{"formula": "TaMo2N3", "sg": "R32, no. 155", "xc": "rSCAN", "DOS within ~0.4 eV of E_F [states/eV per atom]": 0.491, "ΔE_mix vs. P-6m2 MoN and P-6m2 TaN [meV/atom]": -2.299}
{"formula": "ReSTe", "sg": "F-43m, no. 216", "xc": "PET-MAD-S 1.6 (machine-learned potential)", "atomic volume [Å3/atom]": 21.3, "expt.": "volume 21.19 Å³/atom (diffraction)"}
{"formula": "SnPtSSe3", "sg": "C2/m, no. 12", "xc": "PBE", "theoretical band gap E_g [eV]": 0.33}
{"formula": "InAlNSb", "sg": "P3m1", "case": "(11-20) surface, 3.9 Å film", "xc": "PBEsol", "EA [eV]": 3.67}
{"formula": "ordered Sn0.125Si0.375Ge0.5", "sg": "P3m1, no. 156", "case": "point defect Bi_Sn, 1 in every 4 substituted", "xc": "LDA", "substitution energy E_sub [eV]": 0.92}
{"formula": "ordered SrZr0.5Ti0.5O3", "sg": "I4/m, no. 87", "xc": "LDA", "theoretical band gap E_g [eV]": 2.48}
{"formula": "WZ InAs", "case": "(10-10) facet, slab thickness = 11.2 Å", "xc": "PBEsol", "surface energy [J m-2]": 0.47, "expt.": "InAs (F-43m): surface energy 0.43 J/m² (single crystal, (110) face, indentation)"}
{"formula": "ordered Ge0.5Si2.5N4", "sg": "Pm, no. 6", "case": "point defect C_N (site 6 of 8), 1 in every 16 substituted", "xc": "HSE06@PBE", "theoretical max. energy gap near E_F [eV]": 2.868, "theoretical E_LUMO − E_HOMO [eV]": 1.812, "net spin magnetisation per cell [Bohr magnetons]": 1, "maximum atom-resolved spin moment [Bohr magnetons]": 0.226}
{"formula": "TiZrN2", "sg": "R-3m", "case": "neutral Ti vacancy, 28-atom cell", "xc": "PW91", "DOS within ~0.4 eV of E_F [states/eV per atom]": 0.294}
{"formula": "PbGe3STe2Se", "sg": "Pm, no. 6", "xc": "PET-OMat-S (machine-learned potential)", "remark": "doubtful: it includes the strain energy of another functional's geometry", "E_form [eV per atom]": -0.20}
{"formula": "ordered GeS0.4Te0.6", "sg": "Cm, no. 8", "case": "(010) facet, slab thickness = 4.0 Å", "xc": "HSE06@PBE", "ionization potential [eV]": 5.32}
{"formula": "ordered Ga0.5Al0.5As0.5Sb0.5", "sg": "P3m1, no. 156", "case": "point defect Cd_Al, 1 in every 9 substituted", "xc": "PW91", "theoretical E_LUMO − E_HOMO [eV]": 0.000}
{"formula": "FeNiB2", "sg": "Amm2, no. 38", "case": "(010) facet, slab thickness = 5.8 Å", "xc": "PBE", "WF [eV]": 4.67}
{"formula": "CdCrTe2", "sg": "R3m, no. 160", "xc": "PBE", "DOS within ~0.2 eV of E_F [states/eV per atom]": 0.494, "average electron speed at the Fermi level [10⁵ m/s]": 3.545, "spin polarisation near the Fermi level [%]": 100, "maximum atom-resolved spin moment [Bohr magnetons]": 4.315}
{"formula": "Sc2AlN3", "sg": "I4/mmm, no. 139", "case": "(001) facet, slab thickness = 6.5 Å", "xc": "PBE", "surface energy [J m-2]": 0.91}
{"formula": "ordered Sn0.5Ge0.5O2", "sg": "Cmmm, no. 65", "case": "neutral point defect F_i, 24-site supercell", "xc": "PBEsol", "net spin magnetisation per cell [Bohr magnetons]": 1, "maximum atom-resolved spin moment [Bohr magnetons]": 0.573}
{"formula": "ordered Mg0.75Cd0.25O", "sg": "Pm-3m, no. 221", "xc": "PBE+D3(BJ)", "compression modulus [GPa]": 146}
{"formula": "MnIrB4", "sg": "Pmm2, no. 25", "xc": "PET-OMat-S (machine-learned potential)", "arithmetic mean of the Voigt and Reuss shear moduli [GPa]": 147.9, "polycrystalline Young's modulus (Hill) [GPa]": 376.7, "Poisson's ratio (Hill)": 0.273, "polycrystalline longitudinal sound velocity [km/s]": 7.116, "transverse elastic wave velocity in the polycrystal [km/s]": 3.975, "Debye temperature (elastic) [K]": 643.5}
{"formula": "Li3ZnSn", "sg": "R3m", "case": "(11-20) surface, 9.1 Å film", "xc": "PBE", "mean distance to the closest neighbouring atom [Å]": 2.704, "geometric slab thickness excluding atomic radii [Å]": 7.621, "shortest interatomic distance d_min [Å]": 2.634}
{"formula": "HfPbGeSiO8", "sg": "P-1, no. 2", "xc": "PBE", "average electron effective mass [m_0]": 0.32}
{"formula": "BiInTe3", "sg": "C2/m, no. 12", "case": "free-standing 2D crystal, 1 layer thick", "xc": "LDA", "remark": "doubtful: it includes the strain energy of another functional's geometry", "cleavage energy E_cl [J m-2]": 0.33}
{"formula": "Co4Pt3Pd", "sg": "Pmmm, no. 47", "xc": "PBEsol", "unit cell dimension a [Å]": 2.648, "unit-cell edge length b [Å]": 5.298, "length of lattice vector c [Å]": 7.325}
{"formula": "Ge5C3", "sg": "P-43m", "xc": "PBE", "Poisson's ratio (Hill)": 0.200, "empirically estimated Vickers hardness [GPa]": 14.06, "polycrystalline longitudinal sound velocity [km/s]": 6.676, "transverse elastic wave velocity in the polycrystal [km/s]": 4.087, "Debye temperature (elastic) [K]": 546.4}
{"formula": "ordered In0.5Ga0.5S0.5Se0.5", "sg": "P-3m1, no. 164", "xc": "PBE+D3(BJ)", "unit cell dimension a [Å]": 3.799, "length of lattice vector c [Å]": 16.15}